Computed values

Q: What does r2SCAN give for AgAuIn8 (space group C222)?
A: The volume per atom is 25.1 Å3/atom.

Q: What does vdW-DF3-opt2 give for monoclinic C2 N2 Te2 Zn1 (space group C2/m) (at a pressure of 0.5 GPa)?
A: The volume per atom is 21.8 Å3/atom.

Q: What does MACE-MPA-0 (machine-learned potential) give for CdZn3Se4 (space group I-42m)?
A: The volume per atom is 25.2 Å3/atom.

Task: estimate the LDA result for cubic O1 Pb1 Sc3 (space group Pm-3m).
Answer: volume per atom 16.8 Å3/atom

Q: What does LDA give for monoclinic Al1 Bi2 Sb1 Te6 (space group Pm)?
A: The volume per atom is 30.9 Å3/atom.

Q: What does PBEsol give for orthorhombic In1 O4 Sb1 (space group Cmmm)?
A: The volume per atom is 12.4 Å3/atom.

Task: estimate the r2SCAN result for TaW7 (space group C2/m).
Answer: volume per atom 16.1 Å3/atom

Task: estimate the PBEsol result for rhombohedral Mg1 O8 S2 Sr1 (space group R-3).
Answer: volume per atom 11.7 Å3/atom

Experimentally, C2H5N3O3 (Cc) at ambient pressure has a volume of 8.42 Å³/atom (77 K, diffraction).
Q: What does rVV10 give for monoclinic C2H5N3O3 (space group Cc) (at a pressure of 2 GPa)?
A: The volume per atom is 7.7 Å3/atom.

Experimentally, unstrained Bi2O3 (P21/c) has a volume of 16.51 Å³/atom (diffraction).
Q: What does PBEsol give for α-Bi2O3 (space group P21/c) (+1% uniaxial strain parallel to [100])?
A: The volume per atom is 16.3 Å3/atom.

Task: estimate the GFN1-xTB (tight binding) result for tetragonal Mg1 Pb4 Se2 Te3 (space group I4mm).
Answer: volume per atom 27.1 Å3/atom

Q: What does r2SCAN+rVV10 give for Y3Se4 (space group R-3m)?
A: The volume per atom is 26.9 Å3/atom.

Task: estimate the MACE-MPA-0 (machine-learned potential) result for hexagonal Ca1 Ga2 (space group P6/mmm) (remark: doubtful: it relaxed to a cell whose proportions differ from the given one's by over 8%).
Answer: volume per atom 23.3 Å3/atom

Task: estimate the HSE06+D3 result for trigonal In1 S3 Si1 (space group P-31m) (+3% uniaxial strain parallel to [1-100]).
Answer: volume per atom 22.6 Å3/atom

Q: What does PET-MAD-S 1.6 (machine-learned potential) give for tetragonal Cu2 O4 Zn1 (space group I41/a) ((001) plane strained biaxially by +2.4%)?
A: The volume per atom is 10.0 Å3/atom.

Task: estimate the r2SCAN result for Hf3Fe4Al (space group R-3m).
Answer: volume per atom 14.2 Å3/atom

Q: What does r2SCAN give for orthorhombic Ir6 Nb1 Ti5 (space group Immm)?
A: The volume per atom is 15.0 Å3/atom.

Task: estimate the PET-OMat-S+D3(BJ) (machine-learned potential) result for InGa3Al3As7 (space group R3m) (-2.25% biaxial strain in the (0001) plane).
Answer: volume per atom 22.9 Å3/atom

Q: What does r2SCAN give for MgCd2Hg2Te5 (space group Imm2)?
A: The volume per atom is 35.1 Å3/atom.

Q: What does r2SCAN give for orthorhombic Ba3 Ge2 O8 Sr1 (space group Amm2)?
A: The volume per atom is 14.4 Å3/atom.

Q: What does r2SCAN give for rhombohedral Hf1 O10 Ti1 Zr3 (space group R3m)?
A: The volume per atom is 10.6 Å3/atom.

In the lab, FePt3 (Pm-3m) shows a volume of 14.42 Å³/atom (diffraction).
Q: What does r2SCAN give for FePt3 (space group I4/mmm)?
A: The volume per atom is 14.7 Å3/atom.

When O3 Sr1 Ti1 (Pm-3m) is measured, the volume is 11.85 Å³/atom (diffraction).
Q: What does PET-OMat-S (machine-learned potential) give for rhombohedral O3 Sr1 Ti1 (space group R-3c)?
A: The volume per atom is 12.2 Å3/atom.

Q: What does HSE06 give for tetragonal Cu1 Ga2 Pt1 Sr1 (space group P4/nmm) ((001) plane strained biaxially by +0.5%)?
A: The volume per atom is 19.7 Å3/atom.